## Ga4P3As (Pm)
HSE06@PBE results
calculated minimum direct band gap: 1.914 eV

## MgSc2S4 (Fd-3m)
HSE results
calculated minimum direct band gap: 2.616 eV
experiment: band gap 3.0 eV (powder, 300 K, optical)

## TaCdSe2 (P-6m2)
rev-vdW-DF2 results
minimum optical phonon frequency ω_min at the Γ point (imaginary modes negative): 26.53 cm^-1

## orthorhombic NbInO4 (Cmmm, no. 65), in the unit cell of BiNbO4
GGA-PBEsol results
harmonic average of the effective mass of holes over crystal directions: 2.305 m_0

## tetragonal HgAg2I4 (I-4, no. 82), (001)-plane biaxial strain: +1.2%
GGA-PBEsol results
remark: doubtful
static dielectric constant: 9.1

## cubic Ni2CdO4 (Fd-3m, no. 227), nonmagnetic calculation
WC results
remark: doubtful
near-Fermi-level density of states (DOS, window half-width ≈ 0.4 eV): 0.788 states/eV per atom

## Ni2MgGe (Fm-3m)
MACE-MPA-0 (machine-learned potential) results
Voigt–Reuss–Hill shear modulus: 31.73 GPa
Hill Young's modulus EH: 87.63 GPa
stiffness matrix element C11: 142.5 GPa
stiffness matrix element C12: 112.8 GPa
stiffness matrix element C44: 52.49 GPa
νH: 0.381

## Sr2HfTiO6 (Amm2)
GGA-PBEsol results
remark: doubtful
harmonic average of the effective mass of holes over crystal directions: 1.335 m_0

## trigonal Ga3P2As (P3m1, no. 156)
GGA-PBEsol results
Debye temperature derived from elastic moduli: 395.2 K

## monoclinic ZnMnCd2S4 (Cm, no. 8)
MACE-MPA-0 (machine-learned potential) results
K0: 54 GPa

## trigonal Sn2GePb (P3m1, no. 156)
rev-vdW-DF2 results
average volume per atom: 35.2 Å^3/atom

## tetragonal PbCdO2 (P4mm, no. 99)
rev-vdW-DF2 results
cell length a: 4.263 Å
ρ: 8.186 g/cm^3
mean nearest-neighbour distance: 2.266 Å

## orthorhombic Al4P3As (Amm2, no. 38), ε = +2.4% along [010], all other strain components zero
HSE results
calculated minimum direct band gap: 2.085 eV

## monoclinic Sr2CP2Cl2 (C2/m, no. 12), (001)-plane biaxial strain: -2%
LDA results
average volume per atom: 24.8 Å^3/atom

## trigonal GaAlIn2SSe3 (P3m1, no. 156), uniaxially strained by +1.6% along [1-100]
PBE+D3(BJ) results
average volume per atom: 26.2 Å^3/atom

## Hf2Zr3N5 (R-3m)
PET-OMAD-S (machine-learned potential) results
average volume per atom: 11.6 Å^3/atom

## tetragonal Zn3In3LuMg (P-4m2, no. 115)
PET-OMat-S (machine-learned potential) results
remark: without LO-TO splitting
highest-frequency Γ mode without LO–TO splitting: 210 cm^-1

## HfZrNbN3 (Imm2)
PET-OMat-S (machine-learned potential) results
K0: 258 GPa

## orthorhombic Ga2NbTi (Pmmm, no. 47), (001)-plane biaxial strain: -0.75%
SevenNet-l3i5 (machine-learned potential) results
minimum optical phonon frequency ω_min at the Γ point (imaginary modes negative): 64.78 cm^-1

## CdMg2ZnS3Se (Cm), -2.4% biaxial strain in the (001) plane
PBE0@PBE results
calculated VBM–CBM gap: 3.78 eV

## rhombohedral ZnPbSeTe (R3m, no. 160)
LAK results
harmonic average of the effective mass of holes over crystal directions: 0.444 m_0

## cubic Si (Ia-3, no. 206)
GGA-PBE results
remark: without LO-TO splitting
highest-frequency Γ mode without LO–TO splitting: 438 cm^-1
experiment: Si (Fd-3m): highest zone-centre phonon 520 cm⁻¹ (Raman scattering)

## orthorhombic Cr2SmGeC (Cmcm, no. 63)
GGA-PBE results
average volume per atom: 14.9 Å^3/atom

## L12 TiAl3 (Pm-3m)
GGA-PBEsol results
heat of formation: -0.38 eV/atom
experiment: TiAl3 (I4/mmm): formation enthalpy -149.6 kJ/mol (from fcc Al and alpha-Ti)

## monoclinic AlGaInN3 (Cm, no. 8), uniaxially strained by +3% along [100]
GGA-PBE results
remark: doubtful
harmonic average of the effective mass of holes over crystal directions: 0.435 m_0

## wurtzite SiGe (P63mc, no. 186), (0001)-plane biaxial strain: +3%
revPBE results
E_strained − E_unstrained: 21.65 meV/atom
mean in-plane normal stress in the tension-positive convention: 4.582 GPa

## rhombohedral AlYO3 (R3m, no. 160)
HSE results
calculated VBM–CBM gap: 4.60 eV

## hexagonal SiSn (P63mc, no. 186), external pressure of 2 GPa
PBE0@PBE results
calculated VBM–CBM gap: 1.33 eV

## RuNi6Al (P4/mmm)
GGA-PBE results
near-Fermi-level density of states (DOS, window half-width ≈ 0.2 eV): 1.081 states/eV per atom
spin polarisation in the vicinity of the Fermi level: -19.53 %
largest on-site spin moment: 1.298 Bohr magnetons

## rhombohedral ZnCdLi2F6 (R3, no. 146)
GGA-PBE results
calculated VBM–CBM gap: 3.98 eV

## monoclinic SnSi5C6 (Cm, no. 8)
GGA-PBEsol results
heat of formation: -0.03 eV/atom

## orthorhombic Sb2Se3 (Pnma, no. 62)
r2SCAN+D3(BJ) results
remark: doubtful: it includes the strain energy of another functional's geometry
heat of formation: -0.28 eV/atom
experiment: formation enthalpy -127 kJ/mol (orthorhombic)